Simulation summary

BaMgZnGa2 (I-4m2) (+1% uniaxial strain along [110]) was studied in PBEsol+D3(BJ), where its DOS within ~0.2 eV of E_F equals 0.451 states/eV per atom, its strain energy per atom equals 0.518 meV/atom and its uniaxial normal stress (compression negative) equals 0.727 GPa.
Within r2SCAN, monoclinic In4N3As (Pm) is found to have a DOS within ~0.2 eV of E_F of 0.085 states/eV per atom.
Within rev-vdW-DF2, Ge5Sn (Imm2) is found to have a DOS within ~0.2 eV of E_F of 0.058 states/eV per atom.
Within SCAN, hexagonal V2CGe (P6_3/mmc) is found to have a DOS within ~0.2 eV of E_F of 0.598 states/eV per atom.
tetragonal dihafnium silicide (Hf2Si) (I4/mcm) (under biaxial strain of +1.2% in the (001) plane) was studied in HSE06, where its DOS within ~0.2 eV of E_F equals 0.332 states/eV per atom, its strain energy per atom equals 5.082 meV/atom and its average in-plane stress (σ_xx + σ_yy)/2 (tensile > 0) equals 3.605 GPa.
Within PBEsol, hexagonal V4InZnC2 (P-6m2) is found to have a DOS within ~0.2 eV of E_F of 0.481 states/eV per atom, a VRH shear modulus G of 119.7 GPa, an aggregate Young's modulus Y (VRH) of 291.6 GPa, an elastic stiffness c11 of 350.5 GPa, an elastic stiffness c12 of 84.57 GPa and an elastic stiffness c13 of 98.85 GPa.
Within r2SCAN, cubic Hf2TiAl (Fm-3m) is found to have a DOS within ~0.2 eV of E_F of 0.792 states/eV per atom, an avg. Fermi velocity v_F of 3.235 10⁵ m/s, a spin polarisation near the Fermi level of -42.10 % and a largest local magnetic moment (spin contribution) of 1.701 μ_B.
In the lab, Mo (Im-3m) shows a product of resistivity and mean free path of 7.7 10⁻¹⁶ Ω m² (film, 295 K, by Fuchs' model, Fuchs-Sondheimer fit of resistivity against thickness). In the lab, unstrained Mo (Im-3m) shows a plasma energy of 7.2 eV (295 K, Drude fit). bcc molybdenum (uniaxially strained by +1% along [110], zero transverse strain) was studied in PBEsol, where its DOS within ~0.2 eV of E_F equals 0.622 states/eV per atom, its avg. Fermi velocity v_F equals 7.967 10⁵ m/s, its direction-averaged Drude plasma frequency equals 8.707 eV, its direction-averaged ρλ equals 5.998 10⁻¹⁶ Ω m², its strain energy per atom equals 2.209 meV/atom and its uniaxial normal stress (compression negative) equals 4.435 GPa.